Computed values

HSE03 gives Zr4Ta4SiGe3 [Amm2, #38] a volume per atom of 18.5 Å³ per atom.
r²SCAN gives NiAs-type PtSn (under biaxial strain of +0.8% in the (11-20) plane) a volume per atom of 20.4 Å³ per atom. As measured, unstrained PtSn (P63/mmc) has a volume of 19.91 Å³/atom (diffraction).
GGA-PBEsol predicts that K3WS4 [I-43m, #217] has a volume per atom of 27.6 Å³ per atom.
HSEsol gives BaSbAs [Amm2, #38] (at 3 GPa) a volume per atom of 29.5 Å³ per atom.